crystal  space group  system  functional  remark  result  measured
TaNb  R-3m  -  PET-OMAD-S (machine-learned potential)  -  energy of formation 0.30 eV/atom  -
EuSnNAs  P3m1  -  SevenNet-0 (machine-learned potential)  -  lowest optical phonon at the zone centre (negative if imaginary) 33.94 cm⁻¹  -
CaC$_2$-III  -  -  PBEsol  -  energy relative to the R-3m structure -50.19 meV/atom  -
TiRuPd$_2$Si$_8$ (titanium ruthenium palladium silicide)  P2/m  at a pressure of 4 GPa  r2SCAN  -  volume 15.2 Å³/atom  -
Mn$_2$PBr  P3m1  at the lattice parameters of Mn$_2$PI  rVV10  -  density of states at the Fermi level 0.373 states/eV per atom; mean Fermi velocity 1.789 10⁵ m/s; spin polarisation near the Fermi level -15.23 %; largest spin moment on one atom 3.488 μB  -
HfZr$_2$NbO$_8$ (hafnium zirconium niobium oxide)  P$\bar{4}$m2  -  PBE  -  volume 11.3 Å³/atom  -
Co3Ni2Si10  Immm  -  SevenNet-l3i5 (machine-learned potential)  without LO-TO splitting  top optical phonon 424 cm-1  -
Hf$_2$TiSe$_4$Te$_2$  P3m1  at the lattice parameters of Hf$_2$ZrSe$_4$Te$_2$  r²SCAN+rVV10  -  density of states within about 0.2 eV of the Fermi level 0.274 states/eV per atom  -
GaAlN$_2$ (gallium aluminum nitride)  R3m  -  LDA  without LO-TO splitting  top optical phonon 724 cm-1  -
Ga-Pb compound Ga$_3$Pb  Pm$\bar{3}$m  -  PET-OMat-S (machine-learned potential)  -  energy of formation 0.10 eV/atom  -
sulvanite-type Cu$_3$TaSe$_4$  -  uniaxially strained by -1.5% along [111]  PET-OMat-S (machine-learned potential)  -  volume 23.2 Å³/atom  -
ilmenite-type MgGeO$_3$  -  uniaxially strained by +1.5% along [11$\bar{2}$0]  HSE06@PBE  -  calculated smallest direct gap 5.989 eV  unstrained MgGeO3 (Pbca): optical gap 5.68 eV (polycrystal, 295 K, diffuse reflectance)